DFT results

When TiCs2Se3 [Cmcm] is calculated with HSE (remark: without LO-TO splitting), the top zone-centre optical mode is 360 cm⁻¹.

When NaCsH2I4 [I422] is calculated with r²SCAN (remark: without LO-TO splitting), the top zone-centre optical mode is 746 cm⁻¹.

When Hf2Ti3Rh [R-3m] is calculated with GGA-PBEsol (remark: without LO-TO splitting), the top zone-centre optical mode is 345 cm⁻¹.

We ran GGA-PBEsol on AuPd3Ca8 [P422] (remark: without LO-TO splitting) and found that its top zone-centre optical mode is 213 cm⁻¹.

We ran r²SCAN on Hg3S2Se [R3m] (remark: without LO-TO splitting) and found that its top zone-centre optical mode is 274 cm⁻¹.

When zinc metaborate (ZnB2O4) [Cccm] is calculated with SevenNet-l3i5 (machine-learned potential) (remark: without LO-TO splitting), the top zone-centre optical mode is 1122 cm⁻¹.

We ran r2SCAN+rVV10 on Ge2Sc2Se5 [R3m] (remark: without LO-TO splitting) and found that its top zone-centre optical mode is 294 cm⁻¹.

We ran PBEsol+D3(BJ) on LiLaO2 [R-3m] (remark: without LO-TO splitting) and found that its top zone-centre optical mode is 826 cm⁻¹.

We ran r²SCAN on Hg4ZnSe5 [I-4] (remark: without LO-TO splitting) and found that its top zone-centre optical mode is 199 cm⁻¹.

We ran GGA-PBEsol on TcPd2PtO6 [Cmmm] (remark: without LO-TO splitting) and found that its top zone-centre optical mode is 644 cm⁻¹.

We ran MACE-MPA-0 (machine-learned potential) on TiCdSeO6 [P312] (remark: without LO-TO splitting) and found that its top zone-centre optical mode is 655 cm⁻¹.

We ran SevenNet-0+D3(BJ) (machine-learned potential) on PdRbO6Br [P312] (remark: without LO-TO splitting) and found that its top zone-centre optical mode is 618 cm⁻¹.

We ran HSE on NbRb2CsSe3Te [Cm] (ε_[010] = +3%, uniaxial) (remark: without LO-TO splitting) and found that its top zone-centre optical mode is 323 cm⁻¹.

When WV4Zr [F-43m] is calculated with optB88-vdW (remark: without LO-TO splitting), the top zone-centre optical mode is 342 cm⁻¹.

When wurtzite-derived Mg2SbN3 (ε_[001] = -0.8%, uniaxial) is calculated with GGA-PBEsol (remark: without LO-TO splitting), the top zone-centre optical mode is 733 cm⁻¹.

We ran GGA-PBEsol on monoclinic gallium(III) sulfide (pressure: 4 GPa) (remark: without LO-TO splitting) and found that its top zone-centre optical mode is 406 cm⁻¹. Measurements on Ga2S3 (Cc) at ambient pressure find a highest zone-centre phonon of 407 cm⁻¹ (powder, Raman scattering).

When Ba2SeF2 [I4/mmm] is calculated with GGA-PBEsol (remark: without LO-TO splitting), the top zone-centre optical mode is 267 cm⁻¹.

When Ga2AgPt2 [P-3m1] (fixed Pt2ZnGa2 cell) is calculated with r²SCAN (remark: without LO-TO splitting), the top zone-centre optical mode is 223 cm⁻¹.

When Zn4Cd3Se7 [R3m] ((0001) in-plane biaxial strain of +2%, no out-of-plane cell relaxation) is calculated with GGA-PBEsol (remark: without LO-TO splitting), the top zone-centre optical mode is 227 cm⁻¹.

When platinum digermanide (PtGe2) [Pnnm] is calculated with HSE12s (remark: without LO-TO splitting), the top zone-centre optical mode is 261 cm⁻¹.

When NaAlS2 [P-3m1] is calculated with GGA-PBEsol (remark: without LO-TO splitting), the top zone-centre optical mode is 448 cm⁻¹.

When alpha-tin is calculated with HSE (remark: without LO-TO splitting), the top zone-centre optical mode is 195 cm⁻¹. In the lab, Sn (alpha (diamond cubic), Fd-3m) shows a highest zone-centre phonon of 196.7 cm⁻¹ (film, 300 K, Raman mapping).

We ran r2SCAN+D3(BJ) on CsHO [Cmc21] (+3% isotropic strain within the (001) plane) (remark: without LO-TO splitting) and found that its top zone-centre optical mode is 3622 cm⁻¹.

We ran r²SCAN on cesium platinide (Cs2Pt) [Fm-3m] (remark: without LO-TO splitting) and found that its top zone-centre optical mode is 61 cm⁻¹.